Calculated properties

GFN1-xTB (tight binding) gives Al5InP6 (space group No. 8) an average volume per atom of 22.3 A^3/atom.

PET-OMat-S (machine-learned potential) predicts that PtNiCu2 (space group Cm) has an average volume per atom of 12.6 A^3/atom.

GGA-PBEsol predicts that wurtzite CuCl (space group No. 186) has an average volume per atom of 18.7 A^3/atom. In the lab, CuCl (P63mc) shows a volume of 21.25 Å³/atom (diffraction).

vdW-DF-C09 predicts that MgCd2Cl6 (space group No. 162) has an average volume per atom of 23.4 A^3/atom.

CHGNet 0.3.0 (machine-learned potential) gives Co2Si (space group No. 62) an average volume per atom of 10.8 A^3/atom. Measurements on it find a volume of 10.89 Å³/atom (diffraction).

SevenNet-0 (machine-learned potential) predicts that Ru3HgC (space group R-3m) has an average volume per atom of 13.9 A^3/atom.

r2SCAN+rVV10 predicts that HfSSe (space group P3m1) has an average volume per atom of 23.7 A^3/atom.

GGA-PBEsol predicts that ordered In0.5Ga0.5Te (space group No. 23) has an average volume per atom of 28.5 A^3/atom.

r²SCAN predicts that ThRu3B2 (space group No. 191) has an average volume per atom of 13.5 A^3/atom. Experiment gives ThRu3B2 (P6/mmm) a volume of 13.54 Å³/atom (diffraction).

GGA-PBEsol gives TiMoN (space group No. 74) an average volume per atom of 11.8 A^3/atom.

r²SCAN gives GaB2As3 (space group Imm2) an average volume per atom of 16.4 A^3/atom.

GGA-PBEsol predicts that ordered Al0.25Ga0.75N (space group No. 221) has an average volume per atom of 9.1 A^3/atom.

AM05 predicts that rock-salt BaS (space group Fm-3m) has an average volume per atom of 32.7 A^3/atom. In experiments on it, the volume is 32.58 Å³/atom (diffraction).

SevenNet-0+D3(BJ) (machine-learned potential) gives ordered In2Te1.5S1.5 (space group No. 1) an average volume per atom of 29.5 A^3/atom.

GGA-PBEsol predicts that Ir4Ni3PdGe3Si5 (space group No. 6) has an average volume per atom of 13.9 A^3/atom.

GGA-PBE gives TiMo2Co2Si3 (space group No. 63) an average volume per atom of 13.2 A^3/atom.

r²SCAN predicts that Al2PSb (space group P3m1) has an average volume per atom of 24.7 A^3/atom.

AM05 gives Mg6As2PBr3 (space group No. 155) an average volume per atom of 26.0 A^3/atom.

PET-MAD-S 1.6 (machine-learned potential) gives Ti6V3WSi6 (space group No. 149) an average volume per atom of 14.5 A^3/atom.

PET-MAD-S 1.6 (machine-learned potential) gives LiAlS2 (space group No. 156) an average volume per atom of 19.8 A^3/atom.

GGA-PBEsol predicts that ordered K0.5Na0.25Li0.25TaO3 (space group No. 38) has an average volume per atom of 12.5 A^3/atom.

PET-MAD-S 1.6 (machine-learned potential) gives Ta2MoSi6 (space group C222) an average volume per atom of 13.9 A^3/atom.

r²SCAN predicts that ordered RuGe0.5Si0.5 (space group No. 4) has an average volume per atom of 13.7 A^3/atom.

GGA-PBEsol gives ordered SnPb3Se2.5Te1.5 (space group No. 6) an average volume per atom of 29.8 A^3/atom.